Formula  Symmetry  System  Theory  Remark  Result  expt.
KYS2  R-3m  at 4 GPa  PET-OMat-S+D3(BJ) (machine-learned potential)  -  mean atomic volume 23.4 Å³/atom  KYS2 (R-3m) at ambient pressure: volume 25.54 Å³/atom (293 K, diffraction)
ceria (CeO2)  Fm-3m  +1% biaxial strain in the (001) plane  r2SCAN  -  theoretical minimum direct band gap 2.186 eV  unstrained CeO2 (fluorite, Fm-3m): smallest direct gap 3.37 eV (powder, diffuse reflectance)
K2Te (potassium telluride)  Fm-3m  -  LDA  doubtful  harmonic mean of the directional hole effective masses 7.158 mₑ  -
In2BP3  I-4m2  -  PBE  -  Debye temperature ΘD from the average sound velocity 362.3 K  -
ScYAlN3  P3m1  -  PBEsol  -  mean atomic volume 11.2 Å³/atom  -
B2AsSb  P-4m2  biaxially strained by +3.6% in the (001) plane  HSE06@PBE  -  theoretical minimum direct band gap 0.855 eV  -
cubic CsO4Cl  F-43m  -  MACE-MPA-0 (machine-learned potential)  -  formation energy -0.84 eV atom⁻¹  CsO4Cl (Pnma): formation enthalpy -443.1 kJ/mol (298 K)
cubic K3Bi  Fm-3m  at 1.5 GPa  PBEsol  -  theoretical band gap 0.55 eV  -
InGa2As3  I-4m2  -  PBEsol  without LO-TO splitting  highest phonon wavenumber at q = 0 (without LO–TO splitting) 250 cm-1  -
CaNiBN  P4/nmm  -  PBEsol  -  average DOS within approximately ±0.2 eV of the Fermi level 0.146 states/eV per atom  -
body-centered cubic potassium  -  -2% [110] uniaxial strain  PBE+D4  -  mean atomic volume 71.0 Å³/atom  unstrained K (Im-3m): volume 71.77 Å³/atom (66 K, diffraction)
ZrGeO4 (zirconium germanate)  I4_1/a  -  PET-OMAD-S (machine-learned potential)  -  C44 73.64 GPa; Poisson's ratio (Voigt–Reuss–Hill average) 0.319; polycrystalline longitudinal sound velocity 7.452 km/s; speed of sound (shear waves, polycrystal) 3.840 km/s; Debye temperature ΘD from the average sound velocity 586.7 K  -
ordered Ba0.25Sr0.75F2  Pm-3m  -  PBEsol  -  harmonic mean of the directional hole effective masses 2.775 mₑ; polycrystalline shear modulus in the Voigt-Reuss-Hill approximation 31.76 GPa; E_VRH 82.80 GPa; largest normal-mode wavenumber at the simulation cell's Brillouin-zone center 354.8 cm-1; ΔH_mix relative to SrF2 (Fm-3m) and BaF2 (Fm-3m) 10.94 meV per atom; Poisson's ratio (Voigt–Reuss–Hill average) 0.304  -
ordered Ti0.5Hf0.5C  P4/mmm  -  PBEsol  -  average DOS within approximately ±0.2 eV of the Fermi level 0.152 states/eV per atom; ⟨vF⟩ 5.273 10⁵ m/s; polycrystalline shear modulus in the Voigt-Reuss-Hill approximation 185.0 GPa; E_VRH 445.7 GPa; C11 491.9 GPa; C12 153.4 GPa  -
BeZnSe2  P3m1  -  PBE  -  lowest optical-branch frequency at the BZ center (negative for an imaginary mode) 71.74 cm-1  -
NaAlSi  P4/nmm  at a pressure of 4 GPa  WC  -  average DOS within approximately ±0.2 eV of the Fermi level 0.147 states/eV per atom  -
3C-gallium phosphide  -  -  PBEsol  -  C44 67.96 GPa; Poisson's ratio (Voigt–Reuss–Hill average) 0.241; Vickers hardness HV from an empirical formula 8.084 GPa; polycrystalline longitudinal sound velocity 6.136 km/s; speed of sound (shear waves, polycrystal) 3.585 km/s; Debye temperature ΘD from the average sound velocity 435.6 K  C44 70.33 GPa (single crystal, 300 K), Poisson's ratio 0.31 (single crystal), Knoop hardness 945 kgf/mm² (sphalerite, 25 g load), longitudinal speed of sound 6.32 km/s (298 K), transverse speed of sound 3.75 km/s, Debye temperature 446 K (sphalerite)
Li (lithium)  Fm-3m  -  rVV10  -  bulk modulus B 15 GPa  Li (bcc, Im-3m): bulk modulus 11.8 GPa
ordered CuI0.25Br0.75  P-43m  -  HSE06  doubtful: it includes the strain energy of another functional's geometry  ΔH_mix relative to CuBr (F-43m) and CuI (F-43m) 4.910 meV per atom  -
rocksalt calcium sulfide  Fm-3m  at a pressure of 1 GPa  LDA  -  theoretical band gap 1.93 eV  CaS (Fm-3m) at ambient pressure: band gap 4.43 eV (roughly, an indirect gap between Γ and X, at an unstated temperature)
BaMg2Sb2  P-3m1  -  PBEsol  without LO-TO splitting  highest phonon wavenumber at q = 0 (without LO–TO splitting) 237 cm-1  -
Li3Sb (lithium antimonide)  Fm-3m  -1.6% [110] uniaxial strain  PBE  -  theoretical band gap 0.63 eV  unstrained Li3Sb (β, Fm-3m): band gap 1.25 eV
B1 barium oxide  -  at a pressure of 1.5 GPa  HSE06@PBE  -  theoretical minimum direct band gap 3.261 eV  BaO (NaCl type, Fm-3m) at ambient pressure: smallest direct gap 3.98 eV (single crystal, 2 K, direct gap at X point)
ordered Hf0.5Ti0.5GeSi  F222  -  PBE  -  mean atomic volume 16.2 Å³/atom  -
ordered Ge0.75Si0.25  P-4m2  +1.5% [001] uniaxial strain  Tersoff (force field)  -  total energy per atom referenced to zero strain 1.723 meV per atom; uniaxial stress (+ tensile, − compressive) 1.685 GPa  -
Ti3NbC4  Pm-3m  -  PBE  doubtful: it includes the strain energy of another functional's geometry  ΔH_mix relative to TiC (Fm-3m) and NbC (Fm-3m) -32.37 meV per atom  -
face-centered cubic aluminum  -  at a pressure of 15 GPa  PBEsol  -  electrical resistivity at 300 K 1.4 uOhm cm  Al (Fm-3m) at ambient pressure: resistivity 2.67 μΩ cm (bulk)
face-centered cubic titanium  -  -  PBEsol  -  mean atomic volume 16.6 Å³/atom  Ti (P63/mmc): volume 17.64 Å³/atom (diffraction)
ScCu2In  Fm-3m  on the lattice of TiCu2In  LDA  -  C44 107.8 GPa; Poisson's ratio (Voigt–Reuss–Hill average) 0.319; polycrystalline longitudinal sound velocity 5.575 km/s; speed of sound (shear waves, polycrystal) 2.874 km/s; Debye temperature ΘD from the average sound velocity 395.8 K  -
PdAg  P4/mmm  in the PdZn lattice  PBE  -  ⟨vF⟩ 5.160 10⁵ m/s  -
BeHgZnTe3  P3m1  -  GW (G0W0 from PBE)  -  theoretical band gap 1.20 eV  -
B1 cesium fluoride  -  at a pressure of 4 GPa  LDA  -  harmonic mean of the directional hole effective masses 1.463 mₑ  -